chalcopyrite silver gallium telluride | r²SCAN+D3(BJ) | calculated bandgap: 0.82 eV [experiment: band gap = 1.32 eV (chalcopyrite, direct)]
LaLuCu₂O₂Te₂ (space group P4mm), using the LaLuCu₂O₂Se₂ cell parameters | HSE06 | calculated bandgap: 2.09 eV
TaMo₂AlB₈ (space group P6/mmm) | MS2 | calculated bandgap: 0.00 eV
Li₂CdI₄ (space group I4̄2m) | r2SCAN | calculated bandgap: 3.51 eV
Cu₅In (space group C2/m), +3% (001) biaxial strain | HSE06 | calculated bandgap: 0.00 eV
TaNiSi (space group F-43m) | HSE06 | calculated bandgap: 0.00 eV
SrMg₂Y (space group Fm3̄m) | HSE06 | calculated bandgap: 0.00 eV
SnPb₂Se₃ (space group P3̄m1) | HSE06 | calculated bandgap: 0.39 eV [experiment: SnPb2Se3 (alloy, Fm-3m): band gap = 0.1 eV (film, doped, 2 K, infrared Landau-level magneto-spectroscopy)]